r²SCAN predicts that TiIr₃O₈ (space group P2/m) (remark: doubtful: it includes the strain energy of another functional's geometry) has a formation energy of -1.5 eV/atom. PET-OMat-S (machine-learned potential) gives MgCdSe2 (space group P3m1) a volume of 28 Å^3/atom. PBE gives Pt₂Pd₂GeSi₃ (space group Pm) an avg. NN distance at the Pd site (10 neighbors) of 2.707 angstrom. HSE06@PBE predicts that ordered Al₀.₅Ga₁.₅O₃ (space group R3) has a computed energy band gap of 4.7 eV. In the lab, Al0.5Ga1.5O3 (alloy, monoclinic beta, C2/m) shows a band gap of 5.15 eV (film, XPS energy loss onset). LDA predicts that ZrSSe (space group I2₁2₁2₁) (remark: doubtful: it relaxed to a cell whose proportions differ from the given one's by over 8%) has a volume of 28 Å^3/atom. PBE gives BaSrHf₂O₆ (space group P4/mmm) (remark: doubtful) a harmonic mean of the directional hole effective masses of 1.139 m_0. PBE+D3(BJ) predicts that ZrSnS₄ (space group P2/m) (under 1.5 GPa pressure) has a volume of 21 Å^3/atom. WC gives Cd₂Hg₅Se₇ (space group R3m) a volume of 30 Å^3/atom. PBEsol gives ZnTa₂O₆ (space group C2/m) (under 10 GPa pressure) a maximum first-shell bond length around zinc of 1.887 angstrom and a change in cell volume of -7.006 %. rVV10 predicts that ZrPtP₂Br₂ (space group Pm) (remark: doubtful) has a DOS near E_F (about ±0.2 eV) of 0.420 states/eV per atom. PET-MAD-S 1.6 (machine-learned potential) predicts that W5Ge3Si7 (space group Fmm2) (-2% uniaxial strain along [100]) has a volume of 14 Å^3/atom. r²SCAN predicts that LaNbO₄ (space group P4̄m2) (remark: doubtful) has an electron effective mass m* of 0.73 m_0. MACE-MPA-0 (machine-learned potential) gives Ni₃Ag₃Sn₂ (space group Pmm2) a formation energy of 0.1 eV/atom. rVV10 gives alpha-MoO₃ (space group Pnma) a formation energy of -2.1 eV/atom. In experiments on it, the formation enthalpy is -745.17 kJ/mol (orthorhombic, 298.15 K, combustion calorimetry). PBE gives Li₂TaVO₆ (space group R3) (remark: without LO-TO splitting) an ω_max(Γ) of 874 1/cm. GLLB-SC predicts that WSSe (space group R3m) has a computed energy band gap of 1.3 eV. Experimentally, WSSe (R3m) has an optical gap of 1.84 eV (film, 1 layer, photoluminescence band centre). PBEsol gives YGaAl₂O₆ (space group R3) a computed minimum vertical band gap of 4.376 eV. r²SCAN predicts that TiTaNbC₃ (space group I4mm) (uniaxial strain ε = +0.5% along [110]) has a volume of 11 Å^3/atom. PBEsol gives cinnabar-type HgTe ((0001) biaxial strain, ε = +2%) a computed energy band gap of 0.4 eV. In experiments on unstrained HgTe (F-43m), the band gap is 0 eV (a semimetal, at an unstated temperature). PBE gives Fe₃Co₂Ni (space group Cmmm) a maximum first-shell bond length around iron of 3.018 angstrom. SevenNet-l3i5 (machine-learned potential) gives KLaTi2O6 (space group Fm-3m) a formation energy of -3.0 eV/atom. PBEsol gives hexagonal La2O3 (space group P-3m1) (-2.4% biaxial strain in the (0001) plane) a computed minimum vertical band gap of 3.838 eV. When La2O3 (C-form, Ia-3) is measured, the optical gap is 5.6 eV (film, onset of strong absorption, UV absorption edge). r²SCAN predicts that Sr₆Y₂V₄O₁₅ (space group C2) has a magnetic moment of 0.0 μ_B/atom. PBE predicts that ordered Ge₀.₃₇₅Si₀.₆₂₅ (space group Amm2) (remark: doubtful: it includes the strain energy of another functional's geometry) has a formation energy of 0.0 eV/atom.